Simulation summary

formula  symmetry  case  method  remark  result  measured
Pb2HgS2I2  C2/m  -  HSE06  -  calculated smallest direct gap 3.049 eV  -
In2Po5  #12  two-dimensional crystal, number of layers: 1  HSE12  -  calculated smallest direct gap 1.900 eV  -
Sr2OPo  #129  -  HSE06  -  calculated smallest direct gap 2.635 eV; hole mass (harmonic mean over directions) 0.434 m_e  -
tetragonal CsAgCl2 (100)  -  5.0 Å thick film  HSEsol  -  calculated smallest direct gap 4.193 eV  -
Ra2ZnBi2  #72  -  HSE06  -  calculated smallest direct gap 0.884 eV; hole mass (harmonic mean over directions) 0.164 m_e  -
VOF3  #14  -  HSE06+D3(BJ)  -  calculated smallest direct gap 5.455 eV  -
AgCl  #160  -  WC  -  calculated smallest direct gap 1.337 eV  AgCl (phase not stated): smallest direct gap = 5.46 eV (4.2 K, exciton peak plus binding energy, optical absorption)
ScNbO4 (010)  #15  10.5 Å thick film  HSE06  doubtful: the cells may differ in a second way, such as a distortion that only some of them made, so their differences needn't come from the stated change  calculated smallest direct gap 5.014 eV  bulk ScNbO4 (monoclinic wolframite-type, P2/c): band gap = 4.8 eV (powder, UV-vis diffuse reflectance)
HfGeO4  #65  -  HSE06@PBE  -  calculated smallest direct gap 3.440 eV  -
chalcopyrite ZnSiSb2 (110)  -  12.8 Å thick film  r²SCAN  -  calculated smallest direct gap 0.781 eV  -
BaYAgSe3 (110)  #63  8.1 Å thick film  vdW-DF3-opt2  -  calculated smallest direct gap 1.894 eV  -
CuSe2Cl  #14  two-dimensional crystal, 3-layer stack  rVV10  -  calculated smallest direct gap 0.683 eV  bulk CuSe2Cl (P21/c): optical gap = 1.6 eV (single crystal, 298 K, spectral reflectance)